Calculated properties

With HSE06, we obtain for RuTaO₄ [I4₁md] an average volume per atom of 11 Å3/atom.
Calculations on RhCu7 [P4/mmm] with N12 yield an average volume per atom of 12 Å3/atom.
With HSE06, we obtain for PtSi₂ [Fm3̄m] an average volume per atom of 16 Å3/atom.
With r²SCAN, we obtain for PtAlSi [P4/nmm] an average volume per atom of 16 Å3/atom.
Calculations on GaAs (ε_[111] = +1.2%, uniaxial) with SG4 yield an average volume per atom of 23 Å3/atom. Experiment gives unstrained GaAs (F-43m) a volume of 22.59 Å³/atom (diffraction).
Calculations on Y₃FeZn₂ [P4/mmm] with PET-OMat-S (machine-learned potential) yield an average volume per atom of 22 Å3/atom.
Calculations on BaScSn [P4/nmm] with HSE06 yield an average volume per atom of 34 Å3/atom.
With OFR2, we obtain for Cd₃MgSeTe₃ [Pmm2] an average volume per atom of 32 Å3/atom.
With PBEsol, we obtain for Cs₄Mg₂Cd₂As₃P [Fmm2] an average volume per atom of 30 Å3/atom.
With r²SCAN+rVV10, we obtain for HfTiMoPd [F4̄3m] an average volume per atom of 16 Å3/atom.
Calculations on AgCuSc2Se4 [I-42m] with AM05+U yield an average volume per atom of 25 Å3/atom.
With HSE06, we obtain for NbVBr₆ [I4/mmm] an average volume per atom of 35 Å3/atom.